Q: What does PBE give for hexagonal gallium monosulfide (remark: of the electrons alone, at long wavelengths)?
A: The refractive index n is 2.30 and the double refraction is 0.614.
In the lab, it shows a refractive index of 2.715 (at 633 nm).

Q: What does HSE06 give for double perovskite Sr2YbNbO6 (remark: of the electrons alone, at long wavelengths)?
A: The refractive index n is 2.01 and the double refraction is 0.00843.

Task: estimate the HSE06 result for α-SnS (Pnma) (on the r2SCAN+rVV10 structure) (remark: on the structure from r²SCAN+rVV10, of the electrons alone, at long wavelengths).
Answer: refractive index n 3.45 and double refraction 0.259
Measurements on SnS (Pnma) find a refractive index of 3.6 (single crystal, doped, infrared reflectivity).

Q: What does PBE give for perovskite potassium tantalum oxide (remark: of the electrons alone, at long wavelengths)?
A: The refractive index n is 2.33 and the double refraction is 0.000.
As measured, KTaO3 (Pm-3m) has a refractive index of 2.24 (cubic perovskite, single crystal, paraelectric phase).

Task: estimate the HSE06+D3 result for yttrium iron garnet (#230) (remark: of the electrons alone, at long wavelengths).
Answer: refractive index n 2.15 and double refraction 0.000
Experimentally, it has a refractive index of 2.19 (garnet, single crystal, at 1550 nm).

Task: estimate the r²SCAN0 result for disodium ditungstate (#64) (remark: of the electrons alone, at long wavelengths).
Answer: refractive index n 1.70 and double refraction 0.151

Task: estimate the r²SCANh result for strontium aluminum niobate (#225) (remark: of the electrons alone, at long wavelengths).
Answer: refractive index n 2.01 and double refraction 0.000

Q: What does HSE06 give for BaMnO3 (P63mc) (on the r2SCAN+D4 structure) (remark: on the structure from r²SCAN+D4, of the electrons alone, at long wavelengths)?
A: The refractive index n is 2.13 and the double refraction is 0.479.

Q: What does r²SCANh give for trisodium hexafluoroaluminate (#14) (remark: of the electrons alone, at long wavelengths)?
A: The refractive index n is 1.35 and the double refraction is 0.00159.
As measured, it has a refractive index of 1.34 (cryolite, at 589 nm, 293 K) and a size of the birefringence of 0.001 (cryolite, monoclinic, at 589 nm, maximum birefringence).

Task: estimate the r²SCAN result for chalcopyrite AGS (on the r2SCAN+D4 structure) (remark: of the electrons alone, at long wavelengths).
Answer: refractive index n 2.50 and double refraction 0.0657
Experimentally, AgGaS2 (I-42d) has a refractive index of 2.4 (chalcopyrite) and a size of the birefringence of 0.054 (ne < no).

Task: estimate the HSEsol result for Ba2YTaO6 (Fm-3m) (remark: of the electrons alone, at long wavelengths).
Answer: refractive index n 2.03 and double refraction 0.000

Q: What does HSE06+D3 give for orthorhombic lead hafnium oxide (#55) (remark: of the electrons alone, at long wavelengths)?
A: The refractive index n is 2.29 and the double refraction is 0.0342.

Q: What does PBEsol give for rock salt sodium bromide (remark: of the electrons alone, at long wavelengths)?
A: The refractive index n is 1.71 and the double refraction is 0.000.
In the lab, NaBr (Fm-3m) shows a refractive index of 1.6412 (B1, at 589 nm).

Task: estimate the r²SCAN result for BaSm2ZnO5 (#62) (on the r2SCAN+rVV10 structure) (remark: of the electrons alone, at long wavelengths).
Answer: refractive index n 2.08 and double refraction 0.0281

Q: What does r²SCAN+U with independent particles and r²SCAN+U's gap give for gadolinium copper oxide (#139) (on the r2SCAN+U structure) (remark: at long wavelengths)?
A: The refractive index n is 2.39 and the double refraction is 0.415.

Task: estimate the HSE06 result for NaCl-type strontium sulphide (remark: of the electrons alone, at long wavelengths).
Answer: refractive index n 2.05 and double refraction 0.000
As measured, it has a refractive index of 2.107 (at 589 nm, 298 K).